DFT results

- ScNbSi2 (space group Pmn21, No. 31): PET-OMat-S+D3(BJ) (machine-learned potential) VRH shear modulus G 95.12 GPa, Young's modulus E in the Hill approximation 234.1 GPa
- Zr4Al2CN (space group P-3m1), B substituting for C, 1 in 4: DFT-PBEsol substitution energy 1.30 eV
- beta-RuP4: HSE06@PBE calculated E_g^dir 2.149 eV [experiment: band gap = 0.64 eV (h, triclinic, powder, 400 to 550 K, thermal gap, twice the resistivity activation energy, resistivity vs temperature)]
- Al2TeSe (space group R3m, No. 160): r2SCAN+rVV10 (remark: doubtful: it includes the strain energy of another functional's geometry) ΔE_f -0.59 eV/atom
- CoPd (100) surface (space group Pmmn, No. 59), 6.6 Å thin film: DFT (LDA) magnetic moment 1.12 μ_B/atom
- In4PAs2Sb (space group Cmmm, No. 65): PET-OMat-S (machine-learned potential) VRH shear modulus G 19.47 GPa, Young's modulus E in the Hill approximation 52.36 GPa, polycrystalline Poisson's ratio ν (Hill average) 0.345, longitudinal acoustic velocity (polycrystalline average) 3.558 km/s, polycrystalline transverse sound velocity 1.732 km/s, θ_D from elastic constants 199.8 K
- TiSi (110) surface (space group Fm-3m, No. 225), 3.6 Å thin film: SevenNet-0 (machine-learned potential) specific surface energy 1.63 J/m²
- rock-salt YBi (space group Fm-3m), (001) surface, 9.5 Å film: DFT-PBEsol calculated E_gap 0.00 eV [experiment: bulk YBi (Fm-3m): band gap = 0 eV (metallic, no gap)]
- Sn4Pt4S8Te7Se (space group P3m1, No. 156): PBE+D3(BJ) calculated E_gap 0.00 eV
- Pt4AlTlP3I3 (space group P3m1): PET-OMAD-S (machine-learned potential) VRH shear modulus G 25.41 GPa, Young's modulus E in the Hill approximation 66.77 GPa, elastic tensor component C11 115.3 GPa, elastic tensor component C12 48.56 GPa, elastic tensor component C13 38.53 GPa, elastic tensor component C33 73.48 GPa
- SiGe3O8 (space group C2, No. 5): DFT-PBEsol mass density 3.541 g/cc, average nearest-neighbor distance ⟨d_NN⟩ 1.714 Å, unit-cell edge length a 7.036 Å, cell length b 7.029 Å, lattice parameter c 7.093 Å, conventional unit-cell parameter β 90.03 degrees
- La2AgCuSe4 (space group Pma2): DFT-PBEsol conduction-band effective mass 0.35 m_0
- GaAlP2 (100) surface (space group P-4m2, No. 115), 13.6 Å thin film: DFT-PBE specific surface energy 0.83 J/m²
- Zr2CN (space group R-3m, No. 166), O dopant on a N site, on 1 of 7 sublattice sites: DFT-PBEsol unit-cell edge length a 3.263 Å, lattice parameter c 16.01 Å, doped-site bond distance d_avg, averaged over the 6 nearest neighbours 2.361 Å, relative change in mean atomic volume 0.035 %
- Si4Sn3Ge (space group P-43m): DFT-PBEsol Vickers hardness H_V from an empirical formula 6.179 GPa, longitudinal acoustic velocity (polycrystalline average) 5.207 km/s, polycrystalline transverse sound velocity 3.045 km/s, θ_D from elastic constants 341.8 K
- 1T-HfS2, isolated sheet, thickness of 4 layers: HSE06@PBE calculated E_g^dir 2.886 eV
- TiTaSi4 (space group F222, No. 22), Ge dopant on a Si site (14-fold site), on 1 of 24 sublattice sites: optB86b-vdW (remark: doubtful: it includes the strain energy of another functional's geometry) substitution energy 0.36 eV
- L1₁-ordered PtCu (10-10) surface, 5.4 Å thin film: DFT-PBEsol specific surface energy 2.14 J/m²
- Al2AsSb (space group Cm, No. 8): DFT-PBEsol near-Fermi-level density of states (DOS, window half-width ≈ 0.2 eV) 0.363 states/eV per atom, VRH shear modulus G 36.75 GPa, Young's modulus E in the Hill approximation 94.48 GPa
- Ti2Ni2SiGe (space group Pmn21): DFT (LDA) ΔE_f -0.82 eV/atom
- Ni3Sb4 (space group C2/m, No. 12): WC average volume per atom 18.6 Å^3/atom
- WSSe (space group P-3m1, No. 164), P dopant on a Se site, on 1 of 8 sublattice sites: PET-OMAD-S+D3(BJ) (machine-learned potential) substitution energy 0.71 eV
- epsilon-Ag3Sn (100) surface, 9.8 Å thin film: PET-OMat-S (machine-learned potential) specific surface energy 0.53 J/m²
- InAlN2 (space group R-3m, No. 166): HSEsol calculated E_gap 3.10 eV [experiment: Al0.5In0.5N (alloy, wurtzite, P63mc): optical gap = 2.56 eV (film, sputtered on sapphire, degenerate n-type 10^20-10^21 cm-3, Burstein-Moss shifted)]